{"compound": "WO3 (tungsten trioxide)", "space_group": "P2_12_12_1", "method": "DFT-HSE06", "theoretical minimum vertical gap between the valence and conduction bands [eV]": 3.54, "experiment": "WO3 (P21/c): smallest direct gap 3.5 eV (direct optical gap, photoelectrochemical)"}
{"compound": "Cs2C2O4(CO3)", "space_group": "P2_1", "method": "DFT-r2SCAN", "theoretical minimum vertical gap between the valence and conduction bands [eV]": 3.10}
{"compound": "Mg2Cd2TeS3", "space_group": "P-4m2", "method": "r²SCAN+rVV10", "theoretical minimum vertical gap between the valence and conduction bands [eV]": 1.65}
{"compound": "Li2S (lithium sulfide)", "space_group": "P-62m", "method": "DFT-HSE06", "theoretical minimum vertical gap between the valence and conduction bands [eV]": 4.57, "crystal density [g/cm³]": 1.81, "E_compound − E_competing phases [meV/atom]": 71, "experiment": "Li2S (phase not stated): density 1.68 g/cm³ (described as amorphous)"}
{"compound": "NaGe (sodium germanide)", "space_group": "C2/c", "method": "DFT-HSE06", "theoretical minimum vertical gap between the valence and conduction bands [eV]": 1.32}
{"compound": "FeOCl-type zirconium nitride iodide", "method": "DFT-r2SCAN", "theoretical minimum vertical gap between the valence and conduction bands [eV]": 1.67}
{"compound": "KClO4 (potassium perchlorate)", "space_group": "Cmcm", "method": "DFT-r2SCAN", "theoretical minimum vertical gap between the valence and conduction bands [eV]": 6.73, "experiment": "KClO4 (Pnma): band gap 6.0 eV (approximate value)"}
{"compound": "LiNbO3-type gallium ferrite", "method": "r²SCAN+rVV10", "theoretical minimum vertical gap between the valence and conduction bands [eV]": 1.81, "experiment": "FeGaO3 (rhombohedral, R3c): band gap 2.26 eV (film, nanostructure, UV-vis absorption)"}
{"compound": "LuYO2I2", "space_group": "Pmma", "method": "HSE06+D3", "theoretical minimum vertical gap between the valence and conduction bands [eV]": 4.44, "crystal density [g/cm³]": 6.90}
{"compound": "IrSBr5", "space_group": "P-1", "method": "DFT-HSE06", "theoretical minimum vertical gap between the valence and conduction bands [eV]": 1.98}
{"compound": "LiRh2AsO6", "space_group": "C2/m", "method": "DFT-r2SCAN", "theoretical minimum vertical gap between the valence and conduction bands [eV]": 2.21}
{"compound": "Sr2Sm2Zr3F22", "space_group": "C2/m", "method": "PBE0", "remark": "4f levels left out", "theoretical minimum vertical gap between the valence and conduction bands [eV]": 9.07}
{"compound": "rock-salt copper(I) bromide", "method": "DFT-HSE06", "theoretical minimum vertical gap between the valence and conduction bands [eV]": 3.71, "experiment": "CuBr (cubic, F-43m): band gap 2.94 eV (293 K)"}
{"compound": "NaReO4 (sodium perrhenate)", "space_group": "P-43m", "method": "DFT-PBE", "theoretical minimum vertical gap between the valence and conduction bands [eV]": 4.46}
{"compound": "cinnabar (mercury sulfide)", "method": "HSEsol", "theoretical minimum vertical gap between the valence and conduction bands [eV]": 2.38, "crystal density [g/cm³]": 8.09, "E_compound − E_competing phases [meV/atom]": 18, "experiment": "band gap 2.1 eV (red form), density 8.09 g/cm³ (vermilion)"}
{"compound": "YAgTe2", "space_group": "P-3m1", "method": "DFT-HSE06", "theoretical minimum vertical gap between the valence and conduction bands [eV]": 1.80}